- PdSiBr7 (P-1), no spin: r²SCAN+rVV10 heat of formation -0.60 eV per atom
- LaGdNiAu (Amm2): r²SCAN heat of formation -0.55 eV per atom
- CaAuP (F-43m): r²SCAN heat of formation -0.70 eV per atom
- rocksalt rubidium bromide: HSEsol heat of formation -1.89 eV per atom; vs expt.: formation enthalpy -389.2 kJ/mol (298 K, thermochemical table)
- Cs3Mo5S10Cl3 (P2_1): r²SCAN+rVV10 heat of formation -1.31 eV per atom
- ordered Cs0.5Li0.5F (Fd-3m): r²SCAN heat of formation -2.92 eV per atom
- Li4ZnIrO6 (C2): HSE06 heat of formation -1.51 eV per atom
- dilithium sulfate (I-42d): GGA-PBE heat of formation -1.87 eV per atom; vs expt.: Li2SO4 (β, P21/c): formation enthalpy -343.33 kcal/mol, or -2.1269 eV/atom
- Cs2PtHg (P-3m1): r²SCAN+rVV10 heat of formation -0.23 eV per atom
- LiRuRhSb (P4/nmm): r²SCAN heat of formation -0.42 eV per atom
- YFeN2 (I-42d): r²SCAN heat of formation -0.87 eV per atom
- CsCu2NbSe4 (Ama2): GGA-PBE heat of formation -0.78 eV per atom